Simulation summary

formula & symmetry & system & method & remark & workfunction [eV] & observed \\
\hline
YNi & - & (001) film, about 11 Å thick, with Cr for the outermost Ni & r2SCAN meta-GGA & - & 3.22 & - \\
RuNiGe2 & Pmn21 & (100) surface, 9.4 Å film & DFT-LDA & - & 4.85 & - \\
Os & P63/mmc & (11-20) surface, 12.4 Å film & r2SCAN meta-GGA & - & 4.81 & Os (hcp, P63/mmc): work function 5.93 eV \\
CuO & - & (101)-cut slab, roughly 8 Å in thickness, outermost O sites occupied by Se & r2SCAN meta-GGA & doubtful & 5.02 & - \\
(010) orthorhombic TaWMo$_{2}$ surface & Cmm2 & slab thickness = 9.1 Å & DFT-LDA & - & 4.49 & - \\
(001) FeSi-type RuGe surface & - & slab thickness = 9.7 Å & DFT-LDA & - & 4.87 & - \\
(11$\bar{2}$0) rhombohedral Sc$_{3}$AlN$_{4}$ surface & R$\bar{3}$m & slab thickness = 4.7 Å & GGA-PBEsol & - & 3.43 & - \\
(11$\bar{2}$0) trigonal InAuCuSb surface & P3m1 & slab thickness = 8.6 Å & DFT-LDA & - & 4.77 & - \\
Pb & - & (0001)-cut slab, thickness t ≈ 12 Å & MS2 & - & 3.86 & - \\
(001) tetragonal FeGa$_{3}$ surface & P4$_{2}$/mnm & slab thickness = 16.4 Å & GGA-PBE & doubtful & 4.45 & - \\
(11$\bar{2}$0) 9R Li surface & R$\bar{3}$m & slab thickness = 4.6 Å & r2SCAN meta-GGA & - & 2.96 & Li (phase not stated): work function 2.9 eV (polycrystal, not well substantiated, field emission) \\
Sr2CuO3 & Immm & (100) surface, 7.1 Å film & BLYP & - & 0.92 & - \\
(11$\bar{2}$0) hexagonal LaY surface & P$\bar{6}$m2 & slab thickness = 10.7 Å & GGA-PBE & - & 2.87 & - \\
(100) tetragonal Pd$_{3}$Ag surface & I4/mmm & slab thickness = 5.8 Å & r2SCAN meta-GGA & - & 4.93 & - \\
Mo & Im-3m & (110) surface, 4.5 Å film & r2SCAN meta-GGA & - & 4.41 & work function 4.95 eV ((110) face) \\
FeB & Cmcm & (001) surface, 7.4 Å film & r2SCAN meta-GGA & doubtful & 4.87 & FeB (Pnma): work function 3.6 eV \\
(10$\bar{1}$0) hexagonal TaN surface & P$\bar{6}$2m & slab thickness = 16.5 Å & GGA-PBE & - & 4.44 & TaN (phase not stated): work function 4.3 eV (film, approximate, gate metal) \\
(11$\bar{2}$0) trigonal IrPd$_{2}$NiSi$_{2}$ surface & P3m1 & slab thickness = 7.9 Å & GGA-PBEsol & - & 4.91 & - \\
(0001) trigonal Ni$_{2}$In$_{3}$ surface & P$\bar{3}$m1 & slab thickness = 5.3 Å & GGA-PBEsol & - & 4.48 & - \\
(100) tetragonal YNi$_{2}$Si$_{2}$ surface & I4/mmm & slab thickness = 5.9 Å & GGA-PBEsol & - & 4.19 & - \\
(001) MoSi2-type Au$_{2}$Al surface & I4/mmm & slab thickness = 13.1 Å & GGA-PBE & - & 4.78 & - \\
(001) monoclinic Ni$_{2}$Cu$_{3}$ surface & C2/m & slab thickness = 3.9 Å & GGA-PBEsol & - & 4.71 & - \\
TiIrO4 & Cmmm & (010) surface, 9.7 Å film & GGA-PBEsol & - & 5.73 & - \\
(110) cubic CuSe surface & F$\bar{4}$3m & slab thickness = 9.6 Å & PBE+D3 & - & 5.61 & - \\
AgCu6 & C2/m & (001) surface, 11.5 Å film & r2SCAN meta-GGA & - & 4.23 & - \\
InBi & - & (100)-cut slab, roughly 12 Å in thickness, outermost Bi sites occupied by P & GGA-PBEsol & - & 4.27 & - \\
(11$\bar{2}$0) hexagonal VC surface & P$\bar{6}$m2 & slab thickness = 5.6 Å & GGA-PBEsol & - & 3.72 & VC (Fm-3m): work function 3.85 eV (298 K) \\
trigonal ScGe$_{2}$SbS$_{5}$ & P3m1 & isolated sheet, N = 2 layers & r2SCAN meta-GGA & doubtful & 6.59 & - \\
Heusler LiPd2Ga & Fm-3m & (110) surface, 4.2 Å film & DFT-LDA & - & 4.26 & - \\
(110) tetragonal RuCoAl$_{2}$ surface & P4/mmm & slab thickness = 4.1 Å & GGA-PBEsol & - & 4.80 & - \\
(100) monoclinic WCrSi$_{4}$ surface & C2/m & slab thickness = 15.3 Å & rev-vdW-DF2 & doubtful & 4.53 & - \\
(110) CsCl-type AuMg surface & - & slab thickness = 13.8 Å & GGA-PBEsol & - & 4.19 & - \\